We ran HSE06 on neutral sulfur on the selenium site (site 3 of 3) in CdZn5S3Se3 (Cm, No. 8) (36 atoms per supercell) and found that its calculated maximum bandgap in the neighbourhood of the Fermi energy is 2.496 eV and its calculated energy gap between occupied and unoccupied states is 2.496 eV.
When a substitutional zirconium impurity at the vanadium site in NaAgV2O4F4 (P2/c, No. 13) (substituted fraction x = 1/8) is calculated with PBE0 (remark: doubtful), the calculated maximum bandgap in the neighbourhood of the Fermi energy is 2.106 eV.
We ran r2SCANh on ReO2F3 (P2_1/c, No. 14) and found that its calculated maximum bandgap in the neighbourhood of the Fermi energy is 4.978 eV and its calculated energy gap between occupied and unoccupied states is 4.978 eV.
When a neutral S vacancy (site 2 of 3) in La3CdAlS7 (P63) (24-atom cell) is calculated with r2SCAN+SOC, the calculated maximum bandgap in the neighbourhood of the Fermi energy is 1.781 eV and the calculated energy gap between occupied and unoccupied states is 1.781 eV.
When ordered In0.5Al0.5P0.875As0.125 (Pm, No. 6) is calculated with LDA, the calculated maximum bandgap in the neighbourhood of the Fermi energy is 1.150 eV and the calculated energy gap between occupied and unoccupied states is 1.150 eV.
When rhombohedral BiFeO3 is calculated with HSE06, the calculated maximum bandgap in the neighbourhood of the Fermi energy is 3.465 eV, the calculated energy gap between occupied and unoccupied states is 3.465 eV and the maximum spin magnetic moment on a single atom is 4.066 μ_B. Experimentally, it has an ordered moment of 3.8 μB (for Fe, approximate).
We ran r²SCAN on a neutral oxygen vacancy in LaOH (F-43m, No. 216) (24 atoms per supercell) and found that its calculated maximum bandgap in the neighbourhood of the Fermi energy is 2.847 eV and its calculated energy gap between occupied and unoccupied states is 0.000 eV.
We ran PBEsol on a substitutional germanium impurity at the phosphorus site in PbBiPO5 (P-1, No. 2) (substituted fraction x = 1/6) and found that its calculated maximum bandgap in the neighbourhood of the Fermi energy is 2.813 eV and its calculated energy gap between occupied and unoccupied states is 0.133 eV.
When Ca substituting for La in La2C2N4O (C2/c) (1 in 8) is calculated with HSE06, the calculated maximum bandgap in the neighbourhood of the Fermi energy is 4.558 eV and the calculated energy gap between occupied and unoccupied states is 0.000 eV.
When a substitutional antimony impurity at the zinc site (site 2 of 5) in 15R-ZnS (20% Sb doping) is calculated with HSE06, the calculated maximum bandgap in the neighbourhood of the Fermi energy is 0.445 eV and the calculated energy gap between occupied and unoccupied states is 0.000 eV. When undoped ZnS (β, zincblende, F-43m) is measured, the band gap is 3.84 eV.
We ran r2SCAN+rVV10 on neutral interstitial silicon in SiP (P-3m1, No. 164) (36 atoms per supercell) and found that its calculated maximum bandgap in the neighbourhood of the Fermi energy is 0.353 eV and its calculated energy gap between occupied and unoccupied states is 0.000 eV. As measured, undoped SiP (Cmc21) has a band gap of 1.71 eV.
We ran N12 on Ga3Al4As7 (Imm2) and found that its calculated maximum bandgap in the neighbourhood of the Fermi energy is 1.363 eV and its calculated energy gap between occupied and unoccupied states is 1.363 eV.